TiWSi4 (Amm2), -2.4% biaxial strain in the (001) plane; PBE; mean atomic volume 13.8 Å³ per atom
BiNbO4 (Cmmm); SevenNet-l3i5 (machine-learned potential); mean atomic volume 14.6 Å³ per atom [observed: BiNbO4 (P-1): volume = 13.55 Å³/atom (diffraction)]
ZnSnO3 (R32), biaxially strained by -1% in the (0001) plane; PBEsol; mean atomic volume 11.3 Å³ per atom
Cs2LaYZn2Te6 (C2/m), +1% uniaxial strain along [001]; PET-OMat-S (machine-learned potential); mean atomic volume 39.4 Å³ per atom
beta-quartz GeO2; SevenNet-l3i5+D3(BJ) (machine-learned potential); mean atomic volume 16.5 Å³ per atom [observed: GeO2 (P42/mnm): volume = 9.26 Å³/atom (diffraction)]
Sn2PtSe6 (P-3m1); PBE+D3(BJ); mean atomic volume 23.5 Å³ per atom
HfTa2C3 (P2/m); r2SCAN; mean atomic volume 11.5 Å³ per atom
TiTaNb3Ru5 (Pm); SevenNet-l3i5 (machine-learned potential); mean atomic volume 15.9 Å³ per atom
zinc-blende CdTe; Stillinger-Weber (force field); mean atomic volume 34.4 Å³ per atom [observed: volume = 34.01 Å³/atom (diffraction)]
Hf2CoNi2Si4 (Imm2), at 3 gigapascals; PET-OMat-S (machine-learned potential); mean atomic volume 15.1 Å³ per atom
SiO2 (P1), biaxially strained by +1% in the (001) plane; Vashishta (force field); mean atomic volume 17.1 Å³ per atom [observed: unstrained SiO2 (P1): volume = 14.74 Å³/atom (diffraction)]
Sr2AgO4 (I4/mmm), +0.5% uniaxial strain parallel to [100]; PET-OMat-S (machine-learned potential); mean atomic volume 15.0 Å³ per atom
Hf4S5SeTe2 (P3m1); rev-vdW-DF2; mean atomic volume 24.1 Å³ per atom
ScInGa2O6 (P-3m1), +2% biaxial strain in the (0001) plane; PBEsol; mean atomic volume 11.5 Å³ per atom
orthorhombic Ba2SiO4, biaxially strained by +1.5% in the (010) plane; PET-OMAD-S (machine-learned potential); mean atomic volume 16.0 Å³ per atom [observed: unstrained Ba2SiO4 (Pnma): volume = 15.84 Å³/atom (diffraction)]
Cu2InGaO4 (C2/m); PBE; mean atomic volume 13.0 Å³ per atom